Calculated properties

1. Au1 Se2 Sn3 (space group No. 139): r2SCAN+rVV10 volume per atom 24.7 Å^3/atom
2. Bi5Ir3Mo12O48 (space group R3): DFT-r2SCAN volume per atom 20.0 Å^3/atom
3. Ni2 Si1 V3 (space group No. 227): DFT-PBEsol volume per atom 12.1 Å^3/atom
4. O4 Sc1 V1 (space group No. 2): DFT-r2SCAN volume per atom 14.2 Å^3/atom [experiment: O4 Sc1 V1 (I41/amd): volume = 11.79 Å³/atom (296 K, diffraction)]
5. Re2B3 (space group P63/mmc): DFT-PBEsol volume per atom 9.6 Å^3/atom
6. Ir1 Sb1 Sr1 (space group No. 198): DFT-r2SCAN volume per atom 27.4 Å^3/atom
7. AgGa5S8 (space group P-42m): r2SCAN+rVV10 volume per atom 21.3 Å^3/atom
8. Cr3 Fe1 (space group No. 123): DFT-r2SCAN volume per atom 12.4 Å^3/atom
9. As8 Ca19 Hg1 Pb3 Se16 Sn6 (space group No. 166): r2SCAN+rVV10 volume per atom 26.8 Å^3/atom
10. N4 Ta2 Zr1 (space group No. 63): DFT-r2SCAN volume per atom 11.2 Å^3/atom
11. A-site-ordered perovskite CaCu$_3$V$_4$O$_{12}$: DFT-r2SCAN volume per atom 9.6 Å^3/atom [experiment: volume = 9.66 Å³/atom (diffraction)]
12. ordered LiAgZnGe$_{0.5}$Si$_{0.5}$O$_4$ (space group No. 1): DFT-HSE06 volume per atom 12.0 Å^3/atom
13. Ag2 Cr1 F1 S2 (space group No. 164): DFT-r2SCAN volume per atom 16.4 Å^3/atom
14. Ag1 Br6 Cl5 Ga6 (space group No. 1): rev-vdW-DF2 volume per atom 29.2 Å^3/atom
15. ordered MgSn$_{0.5}$Ge$_{0.5}$P$_2$ (space group No. 7): r2SCAN+rVV10 volume per atom 23.4 Å^3/atom
16. Ac2 B15 (space group No. 166): DFT-r2SCAN volume per atom 10.9 Å^3/atom